Simulation summary

ClMg2P [No. 160] by MACE-MPA-0 (machine-learned potential) → atomic volume 25.4 Å^3/atom
AsNbPTa [No. 7] by PBE → atomic volume 16.8 Å^3/atom
MoS4V [No. 187], +1.5% biaxial strain in the (0001) plane by PBE+D3(BJ) → atomic volume 17.3 Å^3/atom
GaIn3Te4 [No. 156], -2% biaxial strain in the (0001) plane by PBE+D3 → atomic volume 34.1 Å^3/atom
Cd3Y [No. 225] by r2SCAN → atomic volume 22.7 Å^3/atom [measured: volume = 25.45 Å³/atom (diffraction)]
Al2Ga2O8Sn [No. 12] by PBEsol → atomic volume 11.0 Å^3/atom
CuFeMn2Sb2 [No. 160] by PET-OMat-S (machine-learned potential) → atomic volume 17.7 Å^3/atom
C2N3Nb5 [No. 166] by r2SCAN → atomic volume 11.0 Å^3/atom
hafnium dioxide (HfO2) [No. 137], -3% biaxial strain in the (110) plane by PBE → atomic volume 10.7 Å^3/atom [measured: unstrained HfO2 (P21/c): volume = 11.53 Å³/atom (diffraction)]
C2CsLuO6 [No. 15], at 10 GPa by MS2 → atomic volume 12.2 Å^3/atom
yttrium monoaluminate (YAlO3) [No. 74] by PBE → atomic volume 10.4 Å^3/atom [measured: YAlO3 (P63/mmc): volume = 12.34 Å³/atom (diffraction)]
AgCo4Mn3O12 [No. 204] by PBE+U → atomic volume 9.9 Å^3/atom